{"compound": "MoAs2O7", "space_group": "P2_1/c", "method": "r2SCAN+D4", "static dielectric constant ε0": 7.3}
{"compound": "ZnSb2O4", "space_group": "P42/mbc", "method": "DFT-r2SCAN", "static dielectric constant ε0": 10.8}
{"compound": "chekhovichite (Bi2Te2O5(TeO3)2)", "method": "DFT-r2SCAN", "static dielectric constant ε0": 26.9}
{"compound": "columbite-type MgV2O6", "method": "DFT-r2SCAN", "static dielectric constant ε0": 22.3}
{"compound": "MgCdTe2", "space_group": "P-4m2", "method": "r2SCAN+rVV10", "static dielectric constant ε0": 8.7}
{"compound": "Bi6MoO12", "space_group": "R-3", "method": "DFT-r2SCAN", "static dielectric constant ε0": 77.4}
{"compound": "Sc6WO12", "space_group": "R-3", "method": "DFT-HSE06", "static dielectric constant ε0": 30.0}
{"compound": "BaLa7Mg5Nb3O24", "space_group": "P1", "method": "DFT-HSE06", "static dielectric constant ε0": 36.6}
{"compound": "SrAl2O4", "space_group": "P2_1/c", "method": "DFT-r2SCAN", "static dielectric constant ε0": 9.0}
{"compound": "Ba5Sc6O14", "space_group": "Cmc2_1", "method": "DFT-r2SCAN", "static dielectric constant ε0": 13.0}
{"compound": "Mg4Te3S", "space_group": "Pmm2", "method": "r2SCAN+rVV10", "static dielectric constant ε0": 7.2}
{"compound": "Hf3SiO8", "space_group": "I-42m", "method": "DFT-HSE06", "static dielectric constant ε0": 19.5}
{"compound": "Ba6La2Ga4O15", "space_group": "Cc", "method": "DFT-r2SCAN", "static dielectric constant ε0": 27.5}
{"compound": "marcasite-type RuAs2", "space_group": "Pnnm", "method": "r2SCAN+rVV10", "static dielectric constant ε0": 31.3}
{"compound": "Ca24Ru5VO36", "space_group": "P-3", "method": "r2SCAN, with HSE06's ε∞", "static dielectric constant ε0": 16.9}
{"compound": "Mg3V2O8", "space_group": "Cmce", "method": "DFT-r2SCAN", "static dielectric constant ε0": 9.0, "measured": "static permittivity = 9.4 (ceramic, microwave frequency)"}
{"compound": "La3YO6", "space_group": "Ia-3", "method": "DFT-HSE06", "static dielectric constant ε0": 16.1}
{"compound": "scheelite-type HoVO4", "method": "DFT-r2SCAN", "static dielectric constant ε0": 15.4, "measured": "HoVO4 (I41/amd): static permittivity = 13.3 (polycrystal, microwave dielectric measurement)"}
{"compound": "Ca4LaO(BO3)3", "space_group": "Cm", "method": "DFT-r2SCAN", "static dielectric constant ε0": 11.5, "measured": "static permittivity = 14.3 (along b, free permittivity ε22)"}
{"compound": "M-YTaO4", "method": "DFT-HSE06", "static dielectric constant ε0": 18.4}
{"compound": "SrCaLaBiO6", "space_group": "Pc", "method": "DFT-r2SCAN", "static dielectric constant ε0": 19.1}
{"compound": "orthorhombic CaZrO3", "space_group": "Pnma", "method": "DFT-r2SCAN", "static dielectric constant ε0": 37.6, "measured": "static permittivity = 28 (perovskite, ceramic)"}
{"compound": "Ti3W2O12", "space_group": "Pbcn", "method": "DFT-HSE06", "static dielectric constant ε0": 26.7}
{"compound": "BaHfN2", "space_group": "P4/nmm", "method": "DFT-r2SCAN", "static dielectric constant ε0": 27.7}
{"compound": "Mn3WO6", "space_group": "R-3", "method": "r2SCAN+U, with HSE06's ε∞", "static dielectric constant ε0": 29.5}
{"compound": "10H-SiC", "space_group": "P3m1", "method": "DFT-HSE06", "static dielectric constant ε0": 9.7, "measured": "SiC (phase not stated): static permittivity = 9.72 (300 K)"}
{"compound": "wolframite InTaO4", "space_group": "P2/c", "method": "DFT-r2SCAN", "static dielectric constant ε0": 17.0}
{"compound": "tetragonal PrVO4", "space_group": "I4_1/amd", "method": "DFT-r2SCAN", "static dielectric constant ε0": 10.5}
{"compound": "Cs3Mg2Cl7", "space_group": "I4/mmm", "method": "r2SCAN+rVV10", "static dielectric constant ε0": 6.4}
{"compound": "Ho3ScO6", "space_group": "R-3", "method": "DFT-HSE06", "static dielectric constant ε0": 12.4}
{"compound": "α-SnSe", "method": "r2SCAN+rVV10", "static dielectric constant ε0": 30.5, "measured": "static permittivity = 45 (orthorhombic, distorted NaCl)"}
{"compound": "tetragonal BaWO4", "method": "B3LYP", "static dielectric constant ε0": 9.0, "measured": "static permittivity = 8.4 (powder, microwave permittivity measurement)"}